First-principles data

| formula | symmetry | system | measured | method | atomic volume [Å3/atom] |
|---|---|---|---|---|---|
| ZrGeO₄ | Cm | - | ZrGeO4 (I41/a): volume = 10.41 Å³/atom (diffraction) | DFT-PBEsol | 12.9 |
| Pb2CdSnTe4 | P4mm | P4mm order with 29% unlike pairs | - | DFT-PBEsol | 31.3 |
| ScPt₆Ag | P4/mmm | - | - | r2SCAN+SOC | 15.7 |
| InPF6 | R-3 | - | - | mBEEF | 15.1 |
| RhNi₃ | Pmmn | - | - | DFT-r2SCAN | 11.5 |
| K₄Au₄SnPb | C2 | - | - | DFT-r2SCAN | 30.2 |
| Cr₃Al₄ | I4/mmm | -2.4% biaxial strain in the (001) plane | - | DFT-PBEsol | 13.0 |
| CaSn₂Te₃ | Immm | - | - | DFT-PBEsol | 31.5 |
| Cs2PbCl2At2 | I4/mmm | - | - | DFT-HSE06 | 46.4 |
| TaSi₂C₃ | P3m1 | - | - | r2SCAN+rVV10 | 11.0 |
| Ta₂Pt | I4/mmm | - | - | vdW-DF-C09 | 16.7 |
| Y3Rh2ZnIn3 | P-62m | - | - | PET-OMAD-S (machine-learned potential) | 20.8 |